Simulation summary

Task: estimate the HSE06+SOC result for a P substitutional on Se (PSe) (site 2 of 6) in Mg3CdZn2Se6 (Cm) (sublattice concentration 1/18) (remark: doubtful: a hybrid seldom loses a moment, so this one has probably kept a false state from its start).
Answer: theoretical widest gap near the Fermi level 1.719 eV, net spin moment of the cell 0.087 μB and largest spin moment on one atom 0.011 μB

Task: estimate the HSEsol result for SrZnC2O6 (R-3).
Answer: theoretical widest gap near the Fermi level 5.920 eV and theoretical gap between filled and empty levels 5.920 eV

Task: estimate the DFT (PBEsol) result for a neutral Zn vacancy (VZn) (site 1 of 2) in BeCd3Zn2Te6 (P1) (24-atom supercell).
Answer: theoretical widest gap near the Fermi level 1.143 eV and theoretical gap between filled and empty levels 0.000 eV

Task: estimate the DSH result for a neutral native O interstitial (O_i) in Al2Ti2GeO9 (C2/m) (56-atom supercell).
Answer: theoretical widest gap near the Fermi level 5.383 eV and theoretical gap between filled and empty levels 5.383 eV

As measured, undoped ZnSnO3 (R-3) has a band gap of 3.7 eV (powder, optical absorption).
Task: estimate the DFT (LDA) result for a Re substitutional on Zn (ReZn) in ilmenite-type zinc metastannate (sublattice concentration 1/8).
Answer: theoretical widest gap near the Fermi level 1.057 eV and theoretical gap between filled and empty levels 0.233 eV

Task: estimate the PBEsol0 result for a B substitutional on Ge (BGe) in CaGeTe2 (Pm) (sublattice concentration 1/8) (remark: doubtful).
Answer: theoretical widest gap near the Fermi level 0.936 eV

Experiment gives undoped Ag2ZnSiS4 (monoclinic, Pc) a band gap of 3.28 eV (direct).
Task: estimate the DD-PBE0 result for a Cu substitutional on Zn (CuZn) in wurtzite-kesterite Ag2ZnSiS4 (sublattice concentration 1/4).
Answer: theoretical widest gap near the Fermi level 2.083 eV, theoretical gap between filled and empty levels 0.655 eV, net spin moment of the cell 1 μB and largest spin moment on one atom 0.359 μB

Task: estimate the hybrid DFT (HSE06) result for Mg2RhBiO6 (R3).
Answer: theoretical widest gap near the Fermi level 1.397 eV and theoretical gap between filled and empty levels 1.040 eV